Computed values

Crystal  Symmetry  Case  Theory  Atomic volume [A^3/atom]  measured
β-NaFeO2-type MgSiN2  -  +1.6% uniaxial strain parallel to [001]  r2SCAN  10.7  -
CeNiGe  P6_3/mmc  -  r2SCAN  19.1  CeNiGe (Pnma): volume 18.83 Å³/atom (diffraction)
Cu2ZnGeS2Te2  C2  -  r2SCAN  22.5  -
Zr8Rh2FeNi  P42_12  (001)-plane biaxial strain: -2.25%  r2SCAN  18.8  -
plattnerite (PbO2)  -  -  LDA  13.8  volume 13.88 Å³/atom (diffraction)
MoOs3  Pmmn  +0.75% biaxial strain in the (100) plane  PBEsol  14.4  -
CsCuC2  P42/mmc  -  BLYP+D3(BJ)  27.7  -
Ti4GaAlN2  P-6m2  -  OFR2  12.8  -